Calculated properties

| crystal | symmetry | system | measured | method | remark | result |
|---|---|---|---|---|---|---|
| V6SnSb | Pm-3 | - | - | PBEsol+DMFT | - | largest lasting magnetic moment of any d shell in the paramagnetic regime 0.275 Bohr magnetons; max. d-shell μ$_{inst}$ 1.931 Bohr magnetons; quasiparticle mass enhancement 1.358 |
| VSnO$_4$ | Cmmm | - | - | mBEEF | - | theoretical energy gap 0.61 eV |
| NaLiCl2 | Amm2 | - | - | r2SCAN+D3(BJ)-ATM | - | volume 23.2 A^3/atom |
| CrMo$_3$Ru$_2$ | R-3m | - | - | AM05 | doubtful | near-Fermi-level density of states (DOS, window half-width ≈ 0.2 eV) 0.705 states/eV per atom |
| HfZrMoAu | F-43m | - | - | PET-OMat-S (machine-learned potential) | - | bulk modulus B 153 GPa |
| PtPd$_3$ | P-6m2 | - | - | WC | - | formation energy per atom 0.01 eV per atom |
| K$_2$ZrRuO$_6$ | Fm-3m | - | - | r2SCAN meta-GGA | - | electron-phonon mass enhancement parameter λ 0.163; electron mean free path λ (300 K) 10.18 nm |
| Sc$_6$Co$_2$NiPt$_3$ | I4mm | - | - | PET-OMat-S (machine-learned potential) | - | volume 16.8 A^3/atom |
| Ta$_2$AsP | R3m | - | - | DFT (PBEsol) | - | near-Fermi-level density of states (DOS, window half-width ≈ 0.2 eV) 0.585 states/eV per atom; average v$_F$ 4.323 10⁵ m/s; arithmetic mean of the Voigt and Reuss shear moduli 73.45 GPa; Young's modulus (Voigt–Reuss–Hill average) 195.2 GPa; C11 260.0 GPa; C12 113.8 GPa |
| BaCaMgTe$_3$ | Cmcm | +3% isotropic strain within the (100) plane | - | HSE06 hybrid DFT | - | theoretical direct gap E$_g$,dir 2.489 eV |
| MnHgSeTe | Cm | - | - | HISS | - | conduction-band effective mass 0.11 mₑ |
| Au$_2$BrI | P-42$_1$m | - | - | r2SCAN-L | - | directional harmonic mean hole mass ⟨1/m$_h$*⟩⁻¹ 0.635 mₑ |
| CsKAuP | P2$_1$/m | - | - | r2SCAN meta-GGA | - | mean interatomic distance between potassium and its 15 nearest neighbouring atoms 3.840 Å |
| Y$_2$Hf$_2$O$_7$ | C2/m | - | - | r2SCAN meta-GGA | - | formation energy per atom -3.75 eV per atom |
| fluorite-type NiSi$_2$ | - | +2% strain applied along the [110] axis | unstrained NiSi2 (Fm-3m): volume = 13.17 Å³/atom (diffraction) | vdW-DF2 | - | volume 14.8 A^3/atom |
| 2H-WSe$_2$ | - | pressurized to 1.5 GPa | WSe2 (2H, P63/mmc): electron mobility = 100 cm²/(V s) (in the basal plane, Hall mobility, n-type); WSe2 (P63/mmc) at ambient pressure: electron mobility = 100 cm²/(V s) | PBEsol on HSE06 bands + spin-orbit coupling | doubtful | orientation-averaged electron mobility at 300 K 247.5 cm²/(V s); basal-plane electron mobility at 300 K 242.2 cm²/(V s); electron mobility along the c axis at 300 K 258.1 cm²/(V s) |